Simulation summary

[LAK] PbFCl-type SrClF: bulk modulus K = 60 GPa [observed: bulk modulus 61 GPa]
[AM05] Hg2SO4 (P2/c): average volume per atom = 17.8 Å3/atom [observed: volume 16.61 Å³/atom (diffraction)]
[PET-OMat, Reuss's bound at 300 K, on a structure that the potential relaxed and DFT didn't] KF (Fm-3m): bulk modulus K = 25 GPa [observed: bulk modulus 30.2 GPa (NaCl structure)]
[r2SCAN+D3] NaCl-type BaO: electronic dielectric constant = 3.89 [observed: electronic permittivity 3.83]
[rev-vdW-DF2] In1 Nb1 O4 (#13): C33 = 270 GPa, C44 = 66.7 GPa, C66 = 56.8 GPa
[SCAN] Heusler Rh2MnGe (#225): Rh spin moment = 0.56 Bohr magnetons, Mn spin moment = 3.84 Bohr magnetons
[PBE0] As2 Mn2 Zn1 (#164) (remark: in its own antiferromagnetic order): net magnetic moment μ = 0.00 Bohr magnetons per atom
[revTPSS] CaTi2O4-type MgCr2O4: C33 = 369 GPa, C44 = 121 GPa, C66 = 134 GPa
[revPBE+D3] CuAlTe2 (I-42d): average volume per atom = 26.4 Å3/atom
[HSE06+D3] O7 Re2 (#19) (remark: D3 may have made this false): theoretical bandgap = 4.35 eV
[MS2] cubic NbC: bulk modulus K = 318 GPa [observed: bulk modulus 296 GPa]
[vdW-DF2] pyrochlore Cd2Re2O7: formation enthalpy = -1.66 eV per atom